Calculated properties

Ca2YAg (110) (space group P4mm) (7.7 Å film) was studied in PBEsol, where its surface energy γ equals 0.7 J/m². Within PET-OMat-S (machine-learned potential), V4Rh5 (110) (space group I4/mmm) (11.3 Å film) is found to have a surface energy γ of 2.7 J/m². CoCu2 (space group Fm-3m) was studied in PBEsol, where its magnetization M equals 0.5 μ_B/atom. A neutral O vacancy (V_{O}) (next to 1 Co and 1 Te) in Ba2La2CoTe2O12 (space group R-3) (38-atom cell) was studied in r²SCAN, where its displacement d_max of the most displaced host atom equals 0.864 Å. Within HSEsol, the (010) surface of GeSiO4 (space group Cmmm) (6.1 Å film) is found to have a calculated minimum direct band gap of 4.576 eV. CsLiTlBi (11-20) (space group R3m) (7.3 Å film) was studied in optB88-vdW (remark: doubtful: it includes the strain energy of another functional's geometry), where its surface energy γ equals 0.4 J/m². Within rVV10, WTiMo2Se8 (space group Cm) is found to have an average DOS within approximately ±0.4 eV of the Fermi level of 0.401 states/eV per atom. UCuBi2 (100) (space group P4/nmm) (6.8 Å film) was studied in HISS (remark: not the ground state), where its calculated Eg equals 0.0 eV. HoPO4 (110) (space group I41/amd) (4.9 Å film) was studied in HSE06, where its ionization potential equals 8.5 eV. Rb2PdBr4Cl2 (space group I4/mmm) was studied in PET-OMAD-S (machine-learned potential), where its Voigt–Reuss–Hill shear modulus equals 6.59 GPa, its Hill Young's modulus EH equals 16.89 GPa, its single-crystal elastic constant C11 equals 23.19 GPa, its single-crystal elastic constant C12 equals 7.16 GPa, its single-crystal elastic constant C13 equals 8.96 GPa and its single-crystal elastic constant C33 equals 20.02 GPa. Within HSE06, KSrBi (space group P63/mmc) is found to have a calculated Eg of 0.2 eV. Mg4IrRhGe2 (11-20) (space group P-6m2) (10.7 Å film) was studied in r²SCAN, where its average nearest-neighbour interatomic distance equals 2.605 Å, its height difference between the highest and lowest nuclei in the film equals 8.785 Å and its minimum distance between any two atoms equals 2.325 Å. Substitutional Zn on the Cu site (Zn_{Cu}) in TbCu4In (space group F-43m) (1 in 16) was studied in HSE06 (remark: doubtful: it includes the strain energy of another functional's geometry), where its substitution energy equals 0.2 eV. Within r²SCAN, Ca2CdAs2 (space group Cmc21) is found to have a ΔHf of -1.1 eV/atom. Within r²SCAN, Fe3B4 (010) (space group Immm) (7.4 Å film) is found to have an average DOS within approximately ±0.2 eV of the Fermi level of 0.429 states/eV per atom, a spin polarization near EF of -32.03 % and a maximum site-projected spin moment of 1.818 Bohr magnetons. Within HSE06+D3(BJ), TaWV2S8 (space group P-6m2) is found to have an average DOS within approximately ±0.4 eV of the Fermi level of 0.179 states/eV per atom, a spin polarization near EF of 17.28 % and a maximum site-projected spin moment of 1.172 Bohr magnetons. Within PBEsol, LaRh2B2N (100) (space group I4/mmm) (7.7 Å film) (remark: doubtful) is found to have an average DOS within approximately ±0.2 eV of the Fermi level of 0.341 states/eV per atom. Within r²SCAN, IrNi5 (010) (space group Amm2) (7.6 Å film) is found to have an average DOS within approximately ±0.2 eV of the Fermi level of 0.987 states/eV per atom, a spin polarization near EF of -63.18 % and a maximum site-projected spin moment of 1.004 Bohr magnetons. Within HSE06, La2Sc2BiSb (space group I4mm) (remark: doubtful: it includes the strain energy of another functional's geometry) is found to have a ΔHf of -0.9 eV/atom. Within BEEF-vdW, substitutional In on the Hg site (In_{Hg}) (2-fold site) in Hg2OCl (space group P-1) (1 in 16) (remark: doubtful: it includes the strain energy of another functional's geometry) is found to have a substitution energy of -1.3 eV. Within r2SCAN+SOC, substitutional Ta on the Zr site (Ta_{Zr}) (8-fold site) in Zr5NiSb3 (space group P63/mcm) (1 in 20) is found to have an average DOS within approximately ±0.4 eV of the Fermi level of 0.603 states/eV per atom. Within PBEsol, BaCa2Au2 (100) (space group I4/mmm) (4.8 Å film) (remark: doubtful) is found to have an average DOS within approximately ±0.2 eV of the Fermi level of 0.806 states/eV per atom. BaCa2MgSi2O8 (space group P-3) was studied in HSE03, where its calculated widest gap in the density of states around EF equals 6.658 eV and its calculated E_LUMO − E_HOMO equals 6.658 eV. Within PBEsol, ZnMoN2 (space group P63mc) is found to have an average DOS within approximately ±0.2 eV of the Fermi level of 0.036 states/eV per atom. Within WC, LaCu2F6 (110) (space group C2/m) (7.4 Å film) is found to have an ionization potential of 5.6 eV. Within r²SCAN, a neutral C vacancy (V_{C}) (next to 3 Al and 3 Zr) in Al4HfZr2C6 (space group R-3m) (52-atom cell) is found to have an avg. 1NN radial relaxation around the defect (+ outward, − inward) of 0.109 Å and a displacement d_max of the most displaced host atom of 0.158 Å. Within PBEsol+DMFT, MgHfNi2 (space group P4/mmm) is found to have a highest long-lived on-site d-electron moment in the paramagnetic (PM) phase of 0.069 Bohr magnetons, a largest instantaneous d-shell magnetic moment of 0.986 Bohr magnetons and a quasiparticle mass enhancement of 1.180. Within SCAN+rVV10, substitutional Cr on the vanadium site (Cr_{V}) (8-fold site) in V5BGe3 (space group P63/mcm) (1 in 20) (remark: doubtful: it includes the strain energy of another functional's geometry) is found to have a substitution energy of 1.0 eV. When undoped ZnSnO3 (R-3) is measured, the band gap is 3.7 eV (powder, optical absorption). Substitutional Pb on the Zn site (Pb_{Zn}) in ilmenite-type ZnSnO3 (space group R-3) (1 in 8) was studied in r2SCANh, where its calculated widest gap in the density of states around EF equals 2.010 eV and its calculated E_LUMO − E_HOMO equals 2.010 eV. NbRhSb (space group F-43m) was studied in r²SCAN, where its ΔHf equals -0.4 eV/atom. Within HSE06, LaZnAs2 (100) (space group P4/nmm) (4.1 Å film) (remark: doubtful: it includes the strain energy of another functional's geometry) is found to have a surface energy γ of 0.7 J/m². LiZrAu4 (space group F-43m) was studied in r²SCAN, where its average DOS within approximately ±0.4 eV of the Fermi level equals 0.583 states/eV per atom.